Computed values

Fe₂OCl₄ (space group P-1) / r²SCAN+U+rVV10 / average volume per atom: 24.6 Å^3/atom
LaIrB (space group P4/nmm) / PBE / average volume per atom: 20.4 Å^3/atom
Ra₂CuAlS₄ (space group Fddd) / HSE06 / average volume per atom: 26.0 Å^3/atom
KLiB₂O₃F₂ (space group R32) / HSE06 / average volume per atom: 11.3 Å^3/atom
Mn₂TlAsTe (space group I4mm) / r²SCANh / average volume per atom: 27.0 Å^3/atom
MgNbAu₂ (space group Fm-3m) / r2SCAN / average volume per atom: 17.7 Å^3/atom
ZrNiSn (space group P6₃/mmc) / r2SCAN / average volume per atom: 18.2 Å^3/atom; vs experiment: ZrNiSn (F-43m): volume 18.91 Å³/atom (diffraction)
Mn8Ni3Zn5 (space group Pm-3m) / r2SCAN / average volume per atom: 13.4 Å^3/atom
OsCl4 (space group P-31m) / r2SCAN / average volume per atom: 26.1 Å^3/atom
PdPt8Pb (space group I4/mmm) / r2SCAN / average volume per atom: 16.0 Å^3/atom
Co2AlSi2 (space group P-3m1) / LDA / average volume per atom: 11.7 Å^3/atom
RbCuHgS₂ (space group I-4m2) / r²SCAN+rVV10 / average volume per atom: 22.8 Å^3/atom
B2O3 (space group C2) / PBE / average volume per atom: 28.6 Å^3/atom; vs experiment: B2O3 (P3121): volume 9.05 Å³/atom (diffraction)
HgO (space group P6₃/mmc) / r²SCAN+rVV10 / average volume per atom: 14.4 Å^3/atom; vs experiment: HgO (Imm2): volume 16.13 Å³/atom (diffraction)
NaTiF₃ (space group Fddd) / r²SCAN+U / average volume per atom: 14.1 Å^3/atom
La₂SeS₂ (space group Pnma) / HSE06 / average volume per atom: 26.3 Å^3/atom
wurtz-stannite AgCd₂GaS₄ / PBE / average volume per atom: 24.1 Å^3/atom; vs experiment: volume 23.30 Å³/atom (293 K, diffraction)
MnS (space group P6₃/mmc) / r2SCAN / average volume per atom: 17.0 Å^3/atom; vs experiment: MnS (F-43m): volume 21.95 Å³/atom (diffraction)
Cs₂PtBi₂ (space group Cmcm) / r²SCAN+rVV10 / average volume per atom: 44.0 Å^3/atom
Cs2HfTe3 (space group Imma), no spin / PBE / average volume per atom: 43.1 Å^3/atom
ilmenite-type MnGeO₃ / r²SCAN+U / average volume per atom: 10.5 Å^3/atom; vs experiment: MnGeO3 (Pbca): volume 12.07 Å³/atom (diffraction)
Te2IBr (space group C2/m) / r²SCAN+D4 / average volume per atom: 37.5 Å^3/atom
Sn (space group C2/m) / r2SCAN / average volume per atom: 34.6 Å^3/atom; vs experiment: Sn (I41/amd): volume 27.05 Å³/atom (diffraction)
Fe₄Co₂SiAs (space group R-3m) / r2SCAN / average volume per atom: 11.2 Å^3/atom
MnFe₄CoSi₂ (space group R3m) / r2SCAN / average volume per atom: 11.1 Å^3/atom
NaOsF6 (space group Fm-3m) / r2SCAN / average volume per atom: 17.9 Å^3/atom
LaMn₂Be₂ (space group I4/mmm) / r2SCAN / average volume per atom: 17.2 Å^3/atom
MoP (space group Pnma) / r2SCAN / average volume per atom: 14.5 Å^3/atom; vs experiment: MoP (P-6m2): volume 14.35 Å³/atom (diffraction)
LaPt₄Sn₁₂ (space group Im-3) / r2SCAN / average volume per atom: 24.9 Å^3/atom
Rb4PdSn4 (space group C2/c) / PBE / average volume per atom: 39.9 Å^3/atom
BaMg₃In (space group I4mm) / r2SCAN / average volume per atom: 31.0 Å^3/atom
Li₁₃Cr₅O₁₈ (space group Fddd) / r²SCAN+U+rVV10 / average volume per atom: 8.1 Å^3/atom